Q: What does PBE give for B2 TiRu?
A: The lattice constant a is 3.080 Å, the density ρ is 8.467 g/cm^3, the average distance from each atom to its closest neighbor is 2.667 Å, the distance from ruthenium to the closest atom in its first coordination shell is 2.667 Å and the maximum distance from Ru to its first-shell neighbors is 2.667 Å.
Experiment gives it a = 3.06 Å.

Task: estimate the PET-MAD-S 1.6 (machine-learned potential) result for aluminum arsenide (AlAs) (Fm3̄m) (on the lattice of AlP).
Answer: bulk modulus B_0 143 GPa
Experiment gives unstrained AlAs (zincblende, F-43m) a bulk modulus of 77.9 GPa.

Task: estimate the PET-OMat-S (machine-learned potential) result for WTcO6 (P4/mmm).
Answer: Voigt–Reuss–Hill shear modulus 121.0 GPa, E_Hill 304.7 GPa, second-order elastic constant C11 362.0 GPa, second-order elastic constant C12 229.1 GPa, second-order elastic constant C13 38.43 GPa and second-order elastic constant C33 561.0 GPa

Task: estimate the r2SCAN result for α-PbF₂ (Pnma).
Answer: static dielectric constant 40.0
When PbF2 (fluorite, Fm-3m) is measured, the static permittivity is 29 (single crystal, 298 K).

Q: What does r2SCAN give for Tl₂SiF₆ (Fm3̄m)?
A: The static dielectric constant is 12.2.

Q: What does PBE give for cubic AlSb (+0.8% uniaxial strain along [110])?
A: The computed VBM–CBM gap is 1.18 eV.
As measured, unstrained AlSb (zincblende, F-43m) has a band gap of 1.65 eV.

Q: What does BLYP+D3 give for zinc telluride (ZnTe) (F4̄3m) (-1.2% biaxial strain in the (001) plane)?
A: The E(ε) − E(0) is 1.338 meV per atom and the ⟨σ_∥⟩ (tension positive) is -0.671 GPa.

Task: estimate the PBEsol result for Ce₂MnN₂Cl₂ (I4/mmm) (+3% uniaxial strain along [001], other dimensions held).
Answer: computed VBM–CBM gap 0.00 eV

Task: estimate the PET-OMat-S (machine-learned potential) result for BaSrHfTiO₆ (F4̄3m) (+2.4% biaxial strain in the (110) plane).
Answer: volume 14.0 A^3/atom

Task: estimate the EAM (force field) result for ordered W₀.₅Mo₀.₅ (P2/m) (+1% biaxial strain in the (001) plane).
Answer: volume 16.0 A^3/atom

Task: estimate the PBE+D3(BJ) result for SnGeGaSb3Te8 (Pm) (+1.2% uniaxial strain along [010]).
Answer: DOS within ~0.4 eV of E_F 0.408 states/eV per atom and tension-positive uniaxial stress 0.495 GPa

Task: estimate the PET-OMat-S (machine-learned potential) result for Ti2Si3C5 (P3m1).
Answer: bulk modulus B_0 181 GPa

Q: What does GFN1-xTB (tight binding) give for Si₄CGe₃ (Pm) (+2.4% uniaxial strain along [001])?
A: The computed VBM–CBM gap is 0.00 eV.

Q: What does PBE give for PtNiGeSi (Pm) (-2.4% biaxial strain in the (001) plane)?
A: The lattice constant a is 5.345 Å, the unit cell dimension b is 3.469 Å, the c-axis lattice parameter is 6.162 Å, the density ρ is 10.30 g/cm^3, the average distance from each atom to its closest neighbor is 2.375 Å and the distance from platinum to the closest atom in its first coordination shell is 2.438 Å.

Q: What does PBE give for Ta3NbO10 (Pmm2) (-1% biaxial strain in the (100) plane)?
A: The reciprocal of the direction-averaged inverse hole effective mass is 1.885 m_e, the E(ε) − E(0) is 4.354 meV per atom and the ⟨σ_∥⟩ (tension positive) is -5.227 GPa.

Task: estimate the GFN1-xTB (tight binding) result for indium gallium aluminum phosphide (In₂GaAl₂P₅) (Cm) (+2.25% biaxial strain in the (100) plane).
Answer: volume 24.0 A^3/atom